Pb7PtCr8O32 (P1, no. 1) was studied in r²SCAN, where its total magnetic moment per atom equals 0.0 μ_B/atom.
Within HSE, ordered Sr0.5Ca1.5NF (R-3m, no. 166) is found to have a computed smallest direct band-gap energy Eg,dir of 2.74 eV, a computed fundamental gap including spin–orbit effects of 2.72 eV, a theoretical density of 3.45 g/cm^3 and a formation energy ΔEcp relative to the most competing phases of 24 meV/atom.
Within r²SCAN, Ti3Au3C2 (P63/mmc, no. 194) is found to have a formation energy of -0.7 eV per atom.
Within r²SCAN, Tl2Rh5O10 (P21/m) is found to have a volume per atom of 15 Å3/atom.
Within r²SCAN, Pr2CuTaO6 (P21/c) is found to have a theoretical density of 7.73 g/cm^3 and a formation energy ΔEcp relative to the most competing phases of 92 meV/atom.
Within the study of a defect in DD-RSH-CAM (with r2SCAN's lattice and size correction), a hydrogen interstitial in Y2(CN2)3 (C2/m, no. 12) is found to have a donor ionisation energy EC − ED calculated with DD-RSH-CAM of 1.38 eV, a DD-RSH-CAM acceptor ionisation energy of the defect, measured from the valence band edge of 3.15 eV, a deepest defect level from the nearest band edge (DD-RSH-CAM) of 1.38 eV and a formation energy of interstitial H⁺ with the Fermi level at the valence band maximum (DD-RSH-CAM, H2 gas reference) of -1.50 eV.
ordered Ba0.5Ca0.5O2 (P21/c, no. 14) was studied in HSE, where its computed band gap equals 3.9 eV.
Within r²SCAN, CdAl4B7 (P-3m1, no. 164) is found to have an incompressibility of 128 GPa.
Within r²SCAN, CoGe3 (Cmmm, no. 65) is found to have a volume per atom of 16 Å3/atom.
CaBi2O4 (C2/m, no. 12) was studied in r2SCAN+U, where its incompressibility equals 26 GPa.
Within r²SCAN, Chevrel-phase LaMo6Se8 is found to have a computed band gap of 0.0 eV. Experimentally, LaMo6Se8 (R-3) has a band gap of 0 eV (Chevrel phase, a metal, no gap).
Within r²SCAN, ZrZn3 (110) (Pm-3m, no. 221) is found to have a γ_surf of 1.6 J m⁻².
RbSn2As2 (P-3m1, no. 164) was studied in r2SCAN+rVV10, where its formation energy equals -0.3 eV per atom.
Within r²SCAN, Ba2ZrTaO6 (111) (Fm-3m, no. 225) is found to have a γ_surf of 1.5 J m⁻².
Within r²SCAN, ordered Mg1.25Cd0.75HfO4 (C2, no. 5) is found to have a modulus of elasticity in shear of 57 GPa and a modulus of elasticity in tension of 151 GPa.
LuPO4 (I41/a) was studied in HSE, where its computed band gap equals 7.9 eV. Measurements on LuPO4 (I41/amd) find an optical gap of 8.6 eV (host exciton creation energy).